Calculated properties

Compound	Symmetry	System	Functional	Result	experiment
calcium subnitride	R-3m, No. 166	-	r2SCAN meta-GGA	density of states within about 0.2 eV of the Fermi level 0.261 states/eV per atom; mean Fermi velocity 5.283 10⁵ m/s; Drude plasma energy (mean over directions) 2.820 eV; Drude plasma energy (in the basal plane) 3.397 eV; Drude plasma energy (along c) 0.881 eV; resistivity times mean free path, ρλ (mean over directions) 32.50 10⁻¹⁶ Ω m²	plasma energy 2.78 eV (Drude-Lorentz fit to reflectivity)
TaTiW2	P4mm, No. 99	-	AM05	density of states within about 0.2 eV of the Fermi level 1.098 states/eV per atom; mean Fermi velocity 4.399 10⁵ m/s	-
titanium	Fm-3m, No. 225	-0.8% biaxial strain in the (111) plane	DFT (PBEsol)	density of states within about 0.2 eV of the Fermi level 1.634 states/eV per atom; mean Fermi velocity 3.591 10⁵ m/s; Drude plasma energy (mean over directions) 6.099 eV; Drude plasma energy (in the basal plane) 6.079 eV; Drude plasma energy (along c) 6.139 eV; resistivity times mean free path, ρλ (mean over directions) 5.192 10⁻¹⁶ Ω m²	unstrained Ti (P63/mmc): plasma energy 2.52 eV (Drude fit by eye to infrared optical constants)
AlB2-type titanium diboride	-	-	BLYP	density of states within about 0.2 eV of the Fermi level 0.145 states/eV per atom	-
AgMo	P4/nmm, No. 129	-	DFT (PBEsol)	density of states within about 0.2 eV of the Fermi level 0.756 states/eV per atom; mean Fermi velocity 4.040 10⁵ m/s; Drude plasma energy (mean over directions) 5.347 eV; Drude plasma energy (in the basal plane) 5.439 eV; Drude plasma energy (along c) 5.158 eV; resistivity times mean free path, ρλ (mean over directions) 9.291 10⁻¹⁶ Ω m²	-
NbTiCN	P3m1	on the lattice of NbMoCN	WC	density of states within about 0.2 eV of the Fermi level 0.599 states/eV per atom; mean Fermi velocity 3.136 10⁵ m/s	-
ordered Hf0.5Ti0.5N	P-6m2, No. 187	on the lattice of HfZrN2	DFT (PBE)	density of states within about 0.2 eV of the Fermi level 0.314 states/eV per atom	-
ordered Ta0.75Nb0.25C	I4/mmm, No. 139	-	DFT (PBE)	density of states within about 0.2 eV of the Fermi level 0.327 states/eV per atom	-